Computed values

| Formula | Symmetry | System | Theory | Remark | Result | lab value |
|---|---|---|---|---|---|---|
| Pt5W | #65 | (0 1 0) face, 17.6 Å thick | HSE06 | - | density of states within about 0.2 eV of the Fermi energy 0.645 states/eV per atom | - |
| Sr6LiMgPd6 | C2/m | - | PET-MAD-S 1.6 (machine-learned potential) | - | incompressibility 47 GPa | - |
| AgRh3Sb4Sr2 | #115 | Ru replacing Rh (4-fold site), Ru doping level: 16.7% | LDA+SOC | - | density of states within about 0.4 eV of the Fermi energy 0.626 states/eV per atom; highest spin magnetic moment among all atomic sites 0.005 Bohr magnetons | - |
| In3Ga5P7As | Pmm2 | neutral In-on-P antisite (site 1 of 7), 32-atom cell | LDA | - | highest spin magnetic moment among all atomic sites 0.000 Bohr magnetons | - |
| Ag3CaGa3 | #11 | (0 1 0) face, 6.5 Å thick | HSE06 | doubtful: it includes the strain energy of another functional's geometry | surface energy 0.77 J m-2 | - |
| Cd5S3Se3Zn | #156 | - | PBE0 | - | computed largest gap near EF 2.374 eV; computed highest occupied to lowest unoccupied eigenvalue gap 2.374 eV | - |
| C5Ta2WZr2 | #8 | neutral vacant C site (site 3 of 5), 30-site supercell | optB88-vdW | - | density of states within about 0.4 eV of the Fermi energy 0.316 states/eV per atom | - |
| CuLi4Ni7 | #6 | - | MACE-MPA-0 (machine-learned potential) | - | transverse acoustic velocity vT in polycrystalline form 2.678 km s⁻¹; Debye temperature (elastic) 393.9 K | - |
| α-O2Pb | - | In replacing Pb, 1/8 substitution | LDA | - | net spin magnetic moment per cell 1.019 Bohr magnetons; highest spin magnetic moment among all atomic sites 0.098 Bohr magnetons | - |
| gamma′-Ni3Al | Pm-3m | Li substituting for Ni, 1 in 24 | PBEsol+DMFT | - | max. long-lived d moment (PM state) 0.187 Bohr magnetons; largest instantaneous d-shell moment m_inst 1.009 Bohr magnetons | - |
| FeAlO4 | I41md | neutral O vacancy (next to 2 Al and 1 Fe), 36-atom cell, from the pure elements | HSE06 | not the ground state; doubtful: it includes the strain energy of another functional's geometry | formation energy E_f 0.03 eV | - |
| MnMoO6Te | - | Cl replacing O (3-fold site) in a sheet, 1/24 substitution | PBEsol | not the ground state | net spin magnetic moment per cell 21 Bohr magnetons; highest spin magnetic moment among all atomic sites 4.218 Bohr magnetons | - |
| ordered In0.625Al0.375P0.375As0.625 | #6 | Sb replacing As (site 5 of 5), 1/10 substitution | HSE06 | - | computed largest gap near EF 1.394 eV; computed highest occupied to lowest unoccupied eigenvalue gap 1.394 eV | - |
| ordered Hf1.5Zr0.5Mn | #123 | neutral vacant Zr site, 24-site supercell | PBEsol | - | density of states within about 0.4 eV of the Fermi energy 1.306 states/eV per atom; spin polarization around the Fermi energy -2.65 %; highest spin magnetic moment among all atomic sites 0.079 Bohr magnetons | - |
| Bi2CsF7 | - | film, in (100) orientation,, approximately 7 Å thick, indexed in the ordered unit cell, with Cl on the outermost F sites | PBEsol | - | computed VBM–CBM gap 3.50 eV | - |
| L12 InPt3 | - | - | PBEsol | - | atomic volume 15.9 Å³ per atom | volume = 15.86 Å³/atom (diffraction) |
| Rb2TiBr6 | Fm-3m | - | PET-OMat-S+D3(BJ) (machine-learned potential) | - | incompressibility 14 GPa | - |
| SrZn3 | Pmmn | (100) surface, 10.7 Å film | PBEsol | - | density of states within about 0.2 eV of the Fermi energy 0.490 states/eV per atom | - |
| Hf6N7Ti | #139 | Zr replacing Hf (site 1 of 3), Zr doping level: 8.33% | r2SCAN+D3(BJ)-ATM | - | density of states within about 0.4 eV of the Fermi energy 0.325 states/eV per atom | - |
| Ga2PdRu | - | film, in (110) orientation,, t ≈ 9 Å, outermost Ga atoms replaced with Al | v2-sregTM | - | electron work function 4.88 eV | - |
| FeAsO4 | C2 | Co substituting for Fe, 1 in 4 | PBEsol | - | computed largest gap near EF 0.561 eV; computed highest occupied to lowest unoccupied eigenvalue gap 0.256 eV | - |
| CuGa4 | #152 | - | optPBE-vdW | - | density of states within about 0.4 eV of the Fermi energy 0.345 states/eV per atom | - |
| Al2CNTa4 | #164 | (11-20) face, 4.5 Å thick | r²SCAN | - | mean nearest-neighbour distance 2.234 Å; slab thickness d between the centres of the outermost atoms 3.131 Å; shortest interatomic distance d_min 2.005 Å | - |
| 8H-CSi | - | Mn replacing Si (site 2 of 4), Mn doping level: 3.12% | PBEsol | - | net spin magnetic moment per cell 3 Bohr magnetons; highest spin magnetic moment among all atomic sites 2.560 Bohr magnetons | - |
| C3NNb2Ti2 | #166 | (11-20) face, 7.7 Å thick | r²SCAN | - | surface energy 3.26 J m-2 | - |
| AsAuBi | #198 | - | PBEsol | - | incompressibility 89 GPa | - |
| CN4Nb2Zr3 | #8 | - | LDA | - | density of states within about 0.4 eV of the Fermi energy 0.351 states/eV per atom | - |
| FeMn3Ni6Pt2 | #25 | neutral vacant Ni site (site 3 of 3), 24-atom supercell, elemental reference states | PBEsol | - | formation energy E_f 2.01 eV | - |
| InSbSe3 | - | Ti substituting for In in a sheet, 1 in 4 | r²SCAN | doubtful | electron work function 5.07 eV | - |
| BaCo3NiO8 | #166 | Rh replacing Ni, 1/4 substitution | HSE06 | - | net spin magnetic moment per cell 5 Bohr magnetons; highest spin magnetic moment among all atomic sites 0.604 Bohr magnetons | - |
| C3Ti2Zr | #139 | (1 0 0) face, 9.4 Å thick | r²SCAN | - | mean nearest-neighbour distance 2.122 Å; slab thickness d between the centres of the outermost atoms 7.992 Å; shortest interatomic distance d_min 2.047 Å | - |
| CY2 | #227 | (0 0 1) face, 12.8 Å thick | MS0 | - | density of states within about 0.2 eV of the Fermi energy 0.507 states/eV per atom | - |